Computed values

According to r²SCAN, La3Cr2N6 (space group I4/mmm) (no spin) has an average volume per atom of 13.4 Å3/atom.

At the r2SCAN+rVV10 level, monoclinic NiSnO$_4$H$_2$ (space group P2$_1$/c) shows an average volume per atom of 8.7 Å3/atom.

Measurements on NiTe2 (P-3m1) find a volume of 22.94 Å³/atom (diffraction). According to r²SCAN, NiTe2 (space group R-3m) has an average volume per atom of 25.9 Å3/atom.

At the r2SCAN+U level, rhombohedral FeYO$_2$ (space group R$\bar{3}$m) shows an average volume per atom of 15.7 Å3/atom.

At the HSEsol level, Rb2Al2Se3S (space group C2) shows an average volume per atom of 28.5 Å3/atom.

Experiment gives PbSiO3 (P2/c) a volume of 14.79 Å³/atom (diffraction). According to r²SCAN, rhombohedral PbSiO$_3$ (space group R$\bar{3}$) has an average volume per atom of 16.6 Å3/atom.

At the r2SCAN+rVV10 level, CaIn2Te4 (space group I-4) shows an average volume per atom of 36.3 Å3/atom.

At the r²SCAN level, trigonal HfZnN$_2$ (space group P3m1) shows an average volume per atom of 12.1 Å3/atom.

According to r²SCAN, orthorhombic Pt$_3$Zr$_5$Hf (space group Fmmm) has an average volume per atom of 20.2 Å3/atom.

At the r²SCAN level, ZrNiP2 (space group P4/nmm) shows an average volume per atom of 14.5 Å3/atom.

According to r2SCAN+U, monoclinic CoSbF$_6$ (space group P2) has an average volume per atom of 11.8 Å3/atom.

According to r²SCAN, monoclinic H$_2$B$_4$O$_7$ (space group P2$_1$) has an average volume per atom of 7.0 Å3/atom.